Computed values

crystal	symmetry	system	functional	result	measured
Ti₂CoNiSi₂	#160	under biaxial strain of +1% in the (0001) plane	DFT-r2SCAN	unit-cell parameter a 3.892 angstrom; unit-cell parameter c 20.07 angstrom; density ρ 5.101 g cm⁻³; average nearest-neighbor distance 2.352 angstrom; shortest bond length from Ni to its first coordination sphere 2.351 angstrom; maximum distance from Ni to its first-shell neighbors 2.400 angstrom	-
Pb2Sn2S3Te	Pmm2	-1.2% uniaxial strain along [100]	DFT-r2SCAN	unit-cell parameter a 4.200 angstrom; cell parameter along the b axis 6.074 angstrom; unit-cell parameter c 8.787 angstrom; density ρ 6.487 g cm⁻³; average nearest-neighbor distance 2.867 angstrom; shortest bond length from Sn to its first coordination sphere 2.758 angstrom	-
Cu₂ZnGeS₂Te₂	#5	under biaxial strain of +2.4% in the (001) plane	DFT-HSE06	unit-cell parameter a 12.92 angstrom; cell parameter along the b axis 5.808 angstrom; unit-cell parameter c 5.550 angstrom; density ρ 5.179 g cm⁻³; average nearest-neighbor distance 2.400 angstrom; shortest bond length from Cu to its first coordination sphere 2.357 angstrom	-
2H-NbS₂	-	under uniaxial strain of +1.5% in the [11̄00] direction	r2SCAN+D3(BJ)	unit-cell parameter a 3.364 angstrom; unit-cell parameter c 11.91 angstrom; density ρ 4.514 g cm⁻³; average nearest-neighbor distance 2.471 angstrom; shortest bond length from S to its first coordination sphere 2.471 angstrom; maximum distance from S to its first-shell neighbors 2.481 angstrom	unstrained NbS2 (2H, P63/mmc): a = 3.31 Å; unstrained NbS2 (hexagonal, P63/mmc): density = 4.41 g/cm³
Ni₅Al₃	#156	spin polarisation off	DFT-PBEsol	unit-cell parameter a 2.638 angstrom; unit-cell parameter c 15.78 angstrom; density ρ 6.535 g cm⁻³; average nearest-neighbor distance 2.431 angstrom	Ni5Al3 (Cmmm): density = 6.7 g/cm³
PbGe₃O₈	#12	under uniaxial strain of -1.6% in the [010] direction	DFT-r2SCAN	unit-cell parameter a 9.043 angstrom; cell parameter along the b axis 5.950 angstrom; unit-cell parameter c 4.622 angstrom; density ρ 7.387 g cm⁻³; average nearest-neighbor distance 1.902 angstrom; shortest bond length from Pb to its first coordination sphere 2.101 angstrom	-
C₁₈H₁₀F₂N₂O₄	#2	pressurized to 1 GPa	r2SCAN+D3(BJ)	unit-cell parameter a 3.877 angstrom; cell parameter along the b axis 8.246 angstrom; unit-cell parameter c 11.01 angstrom; density ρ 1.757 g cm⁻³; average nearest-neighbor distance 1.173 angstrom; volumetric change -5.287 %	-
1T-Nb₂CS₂	#164	pressurized to 1 GPa	r2SCAN+D3(BJ)	unit-cell parameter a 3.265 angstrom; unit-cell parameter c 8.484 angstrom; density ρ 5.554 g cm⁻³; average nearest-neighbor distance 2.331 angstrom; shortest bond length from C to its first coordination sphere 2.229 angstrom; maximum distance from C to its first-shell neighbors 2.229 angstrom	Nb2CS2 (P-3m1) at ambient pressure: a = 3.269, c = 8.547 Å (diffraction)
SrC₂	#2	relaxed from P1̄ polymorph 1	DFT-PBEsol	unit-cell parameter a 4.091 angstrom; cell parameter along the b axis 4.096 angstrom; unit-cell parameter c 4.147 angstrom; density ρ 3.319 g cm⁻³; average nearest-neighbor distance 1.759 angstrom; shortest Sr–X distance (X any atom) 2.755 angstrom	SrC2 (I4/mmm): density = 3.19 g/cm³ (pycnometry)
Ti₄SnC₂Se	#187	-	DFT-r2SCAN	unit-cell parameter a 3.218 angstrom; unit-cell parameter c 12.69 angstrom; density ρ 6.030 g cm⁻³; average nearest-neighbor distance 2.314 angstrom	-
Ta₆V₂Pd	#71	-	DFT-r2SCAN	unit-cell parameter a 3.294 angstrom; cell parameter along the b axis 9.472 angstrom; unit-cell parameter c 9.604 angstrom; density ρ 14.34 g cm⁻³; average nearest-neighbor distance 2.749 angstrom; shortest bond length from Ta to its first coordination sphere 2.739 angstrom	-
alpha-quartz GeO2	P3121	+0.75% uniaxial strain along [1-100]	DFT-HSE06	unit-cell parameter a 5.093 angstrom; unit-cell parameter c 5.687 angstrom; density ρ 4.100 g cm⁻³; average nearest-neighbor distance 1.736 angstrom; shortest bond length from Ge to its first coordination sphere 1.736 angstrom; maximum distance from Ge to its first-shell neighbors 1.742 angstrom	unstrained GeO2 (hexagonal, α-quartz type, P3121): density = 4.228 g/cm³; unstrained GeO2 (trigonal, P3121): a = 4.985, c = 5.648 Å
anatase (TiO₂)	-	-	DFT-HSE06	unit-cell parameter a 3.762 angstrom; unit-cell parameter c 9.603 angstrom; density ρ 3.902 g cm⁻³; average nearest-neighbor distance 1.928 angstrom; shortest bond length from Ti to its first coordination sphere 1.928 angstrom; maximum distance from Ti to its first-shell neighbors 1.980 angstrom	a = 3.793, c = 9.512 Å (anatase), density = 3.9 g/cm³ (anatase, theoretical density)
Fe7Co3PdNi3	P4mm	-	DFT-PBEsol	unit-cell parameter a 2.582 angstrom; unit-cell parameter c 23.58 angstrom; density ρ 8.982 g cm⁻³; average nearest-neighbor distance 2.459 angstrom	-
In₃AlSbP₂As	#46	under biaxial strain of -1% in the (001) plane	DFT-HSE06	unit-cell parameter a 8.382 angstrom; cell parameter along the b axis 8.431 angstrom; unit-cell parameter c 12.13 angstrom; density ρ 4.880 g cm⁻³; average nearest-neighbor distance 2.536 angstrom; shortest bond length from Al to its first coordination sphere 2.437 angstrom	-
Ni7Sn	P-6m2	-2.4% biaxial strain in the (0001) plane	DFT-r2SCAN	unit-cell parameter a 4.971 angstrom; unit-cell parameter c 4.223 angstrom; density ρ 9.730 g cm⁻³; average nearest-neighbor distance 2.438 angstrom; shortest bond length from Sn to its first coordination sphere 2.486 angstrom; maximum distance from Sn to its first-shell neighbors 2.590 angstrom	-
GaAl₂P₃	#156	under uniaxial strain of -1.6% in the [0001] direction	DFT-r2SCAN	unit-cell parameter a 3.877 angstrom; unit-cell parameter c 9.312 angstrom; density ρ 2.967 g cm⁻³; average nearest-neighbor distance 2.347 angstrom; shortest bond length from P to its first coordination sphere 2.344 angstrom; maximum distance from P to its first-shell neighbors 2.365 angstrom	-
Ag₇AuGa₂Sb	#8	-	DFT-r2SCAN	unit-cell parameter a 14.62 angstrom; cell parameter along the b axis 4.182 angstrom; unit-cell parameter c 6.744 angstrom; density ρ 10.26 g cm⁻³; average nearest-neighbor distance 2.780 angstrom; interaxial angle β in the conventional cell 107.8 °	-
TiCo₆Ge₆	#191	under uniaxial strain of -2.25% in the [0001] direction	DFT-r2SCAN	unit-cell parameter a 5.024 angstrom; unit-cell parameter c 7.431 angstrom; density ρ 8.559 g cm⁻³; average nearest-neighbor distance 2.382 angstrom; shortest bond length from Ti to its first coordination sphere 2.479 angstrom; maximum distance from Ti to its first-shell neighbors 3.121 angstrom	-
Nb₂CN	#164	-	DFT-r2SCAN	unit-cell parameter a 3.036 angstrom; unit-cell parameter c 16.43 angstrom; density ρ 8.045 g cm⁻³; average nearest-neighbor distance 2.199 angstrom	-
Ni₃CuAl₃	#160	-	DFT-r2SCAN	unit-cell parameter a 2.672 angstrom; unit-cell parameter c 42.27 angstrom; density ρ 6.111 g cm⁻³; average nearest-neighbor distance 2.472 angstrom	-
InB₃N₂As₂	#25	-	r2SCAN+rVV10	unit-cell parameter a 3.182 angstrom; cell parameter along the b axis 6.717 angstrom; unit-cell parameter c 5.660 angstrom; density ρ 4.463 g cm⁻³; average nearest-neighbor distance 1.763 angstrom	-
C₆H₈Cl₂N₂Ni	#13	pressurized to 4.5 GPa	r2SCAN+rVV10	unit-cell parameter a 6.358 angstrom; cell parameter along the b axis 9.866 angstrom; unit-cell parameter c 6.244 angstrom; density ρ 2.270 g cm⁻³; average nearest-neighbor distance 1.248 angstrom; shortest bond length from Cl to its first coordination sphere 2.125 angstrom	-
Ir₂Co₇Ni	#156	pressurized to 10 GPa	DFT-PBEsol	unit-cell parameter a 2.536 angstrom; unit-cell parameter c 19.73 angstrom; density ρ 12.93 g cm⁻³; average nearest-neighbor distance 2.416 angstrom; shortest bond length from Ir to its first coordination sphere 2.536 angstrom; maximum distance from Ir to its first-shell neighbors 2.556 angstrom	-